Simulation summary

Within r²SCAN, Fe2CoSn in F-43m is found to have a largest atomic moment of 2.95 μB, a magnetisation of 1.39 T, a size of the spin polarisation at Fermi level of 62 % and a lead of parallel spins over the best other order of 82 meV per magnetic atom.
the barium manganese ruthenium oxide BaMn2Ru4O11 in C2/c was studied in r²SCAN, where its largest atomic moment equals 3.52 μB, its magnetisation equals 0.11 T, its size of the spin polarisation at Fermi level equals 100 % and its lead of parallel spins over the best other order equals -108 meV per magnetic atom.
AgIn8As7S32 in P1 was studied in r²SCAN+rVV10 (remark: the magnetic order is undecided), where its largest atomic moment equals 0.44 μB, its magnetisation equals 0.02 T and its lead of parallel spins over the best other order equals 0.0 meV per magnetic atom.
Within r²SCANh, Al7HfTa16O48 in Fmmm is found to have a largest atomic moment of 0.24 μB and a magnetisation of 0.01 T.
the Mn-Ag compound Mn2Ag3 in P4/m was studied in r²SCAN, where its largest atomic moment equals 4.27 μB, its magnetisation equals 0.00 T, its size of the spin polarisation at Fermi level equals 0.00 % and its lead of parallel spins over the best other order equals -46 meV per magnetic atom.
Within r²SCAN+rVV10, Cr2P in P-62m is found to have a largest atomic moment of 3.03 μB, a magnetisation of 0.29 T and a size of the spin polarisation at Fermi level of 58 %.
BaFeF4 in Cmc21 was studied in r²SCAN+U, where its largest atomic moment equals 3.42 μB, its magnetisation equals 0.00 T and its lead of parallel spins over the best other order equals -19 meV per magnetic atom. Experimentally, it has an ordered moment of 4.1 μB (for Fe, 4.2 K).
the barium titanium oxide Ba3Ti3O8 in C2/m was studied in r²SCAN (remark: the magnetic order is undecided), where its largest atomic moment equals 0.41 μB, its magnetisation equals 0.12 T, its size of the spin polarisation at Fermi level equals 95 % and its lead of parallel spins over the best other order equals 3 meV per magnetic atom.
the lutetium copper niobium oxide Lu24Cu7NbO48 in P1 was studied in r²SCAN+U (remark: the magnetic order is undecided), where its largest atomic moment equals 0.67 μB, its magnetisation equals 0.02 T and its lead of parallel spins over the best other order equals 0.0 meV per magnetic atom.
Within r²SCAN, Y2MnCo2 in Cmce is found to have a largest atomic moment of 3.60 μB, a magnetisation of 0.67 T, a size of the spin polarisation at Fermi level of 33 % and a lead of parallel spins over the best other order of 23 meV per magnetic atom.
the Ba-Ni-Ir compound Ba2NiIr in R3m was studied in r²SCAN (remark: the magnetic order is undecided), where its largest atomic moment equals 0.08 μB and its magnetisation equals 0.05 T.
Within r²SCAN, the dysprosium cobalt silicide Dy2CoSi2 in C2/m (remark: 4f moments left out; the magnetic order is undecided) is found to have a largest atomic moment of 1.09 μB, a magnetisation of 0.03 T, a size of the spin polarisation at Fermi level of 19 % and a lead of parallel spins over the best other order of -1 meV per magnetic atom.
Within r²SCAN, Y4BSe3 in R-3m (remark: the magnetic order is undecided) is found to have a largest atomic moment of 0.27 μB, a magnetisation of 0.03 T, a size of the spin polarisation at Fermi level of 48 % and a lead of parallel spins over the best other order of -2 meV per magnetic atom.
Within HSE06, the calcium tin vanadium oxide Ca3SnV12O32 in P1 (remark: the magnetic order is undecided) is found to have a largest atomic moment of 0.77 μB, a magnetisation of 0.07 T and a lead of parallel spins over the best other order of 1 meV per magnetic atom.
Within r²SCAN+rVV10, HfZn15Sn16Sb16P16 in P1 is found to have a largest atomic moment of 0.40 μB, a magnetisation of 0.00 T, a size of the spin polarisation at Fermi level of 0.00 % and a lead of parallel spins over the best other order of -7 meV per magnetic atom.
Within r²SCAN, the cobalt boride Co2B in I4/mcm is found to have a largest atomic moment of 1.43 μB, a size of the spin polarisation at Fermi level of 45 % and a lead of parallel spins over the best other order of 46 meV per magnetic atom. Measurements on it find an ordered moment of 0.76 μB (tetragonal I4/mcm, for Co, magnetization).
Within r²SCAN, the sodium niobium oxide NaNb2O4 in Pbcm (remark: the magnetic order is undecided) is found to have a largest atomic moment of 0.20 μB, a magnetisation of 0.06 T and a size of the spin polarisation at Fermi level of 8 %.
the nickel manganese nitride NiMn2N2 in I4/mmm was studied in r²SCAN, where its largest atomic moment equals 3.21 μB, its magnetisation equals 0.03 T, its size of the spin polarisation at Fermi level equals 0.00 % and its lead of parallel spins over the best other order equals -153 meV per magnetic atom.
Ni16HfSi15O48 in P1 was studied in r²SCAN+U, where its largest atomic moment equals 1.72 μB, its magnetisation equals 0.00 T and its lead of parallel spins over the best other order equals -2 meV per magnetic atom.
Within r²SCAN, the iron cobalt germanide Fe5Co4Ge in C2/m is found to have a largest atomic moment of 3.04 μB, a magnetisation of 2.08 T, a size of the spin polarisation at Fermi level of 5 % and a lead of parallel spins over the best other order of 141 meV per magnetic atom.
Within r²SCAN+rVV10, Ag16Hg8Sn7VSe8S24 in Cm (remark: the magnetic order is undecided) is found to have a largest atomic moment of 0.96 μB, a magnetisation of 0.01 T and a lead of parallel spins over the best other order of 0.0 meV per magnetic atom.
Co2As2O5 in P-1 was studied in r²SCAN+U (remark: the magnetic order is undecided), where its largest atomic moment equals 2.60 μB, its magnetisation equals 0.29 T and its lead of parallel spins over the best other order equals -3 meV per magnetic atom.
Within PBEsol, the zirconium iron germanide Zr2Fe3Ge in P63/mmc (remark: the magnetic order is undecided) is found to have a largest atomic moment of 1.58 μB, a magnetisation of 0.54 T, a size of the spin polarisation at Fermi level of 4 % and a lead of parallel spins over the best other order of 3 meV per magnetic atom.
Within r²SCAN, Zr2Ti2Co2In5 in P2/m is found to have a largest atomic moment of 1.03 μB, a magnetisation of 0.00 T, a size of the spin polarisation at Fermi level of 0.00 % and a lead of parallel spins over the best other order of -31 meV per magnetic atom.
Within r²SCAN, the Mn-Co-Al compound MnCo5Al4 in P4/mmm (remark: the magnetic order is undecided) is found to have a largest atomic moment of 3.16 μB, a magnetisation of 0.49 T, a size of the spin polarisation at Fermi level of 41 % and a lead of parallel spins over the best other order of 0.0 meV per magnetic atom.
Sr2CuN2 in I4/mmm was studied in optB86b-vdW (remark: the magnetic order is undecided), where its largest atomic moment equals 0.15 μB, its magnetisation equals 0.00 T, its size of the spin polarisation at Fermi level equals 0.00 % and its lead of parallel spins over the best other order equals -4 meV per magnetic atom.
Within r²SCAN, TmMnO3 in P63cm (remark: 4f moments left out; the magnetic order is undecided) is found to have a largest atomic moment of 3.16 μB, a magnetisation of 0.26 T and a lead of parallel spins over the best other order of -55 meV per magnetic atom.
Within r²SCAN, the hafnium zinc nitride Hf6Zn6N in Fd-3m (remark: the magnetic order is undecided) is found to have a largest atomic moment of 0.07 μB, a magnetisation of 0.07 T, a size of the spin polarisation at Fermi level of 22 % and a lead of parallel spins over the best other order of 2 meV per magnetic atom.
Within r²SCAN, Mg2FeNb2O8 in C2/c (remark: the magnetic order is undecided) is found to have a largest atomic moment of 3.45 μB, a magnetisation of 0.32 T and a lead of parallel spins over the best other order of 0.0 meV per magnetic atom.
Within HSE06, FeSb2O6 in P42/mnm is found to have a largest atomic moment of 3.48 μB, a magnetisation of 0.00 T and a lead of parallel spins over the best other order of -3 meV per magnetic atom.
the scandium manganese carbide Sc2Mn2C3 in C2/m was studied in r²SCAN, where its largest atomic moment equals 1.72 μB, its magnetisation equals 0.00 T, its size of the spin polarisation at Fermi level equals 0.00 % and its lead of parallel spins over the best other order equals -103 meV per magnetic atom.
the vanadium tungsten selenide VWSe4 in P-6m2 was studied in r²SCAN (remark: the magnetic order is undecided), where its largest atomic moment equals 1.05 μB, its magnetisation equals 0.09 T and its lead of parallel spins over the best other order equals 0.0 meV per magnetic atom.